(CH7N4)(N2SO2F5) (P-1): theory against experiment

### Volume
| source | value | notes |
|---|---|---|
| rVV10 | 9.656 Å³/atom | calculated |
| r²SCAN+D3(BJ) | 9.465 Å³/atom | calculated |
| r²SCAN+rVV10 | 9.26 Å³/atom | calculated |
| measured | 10.11 Å³/atom | 293 K, diffraction |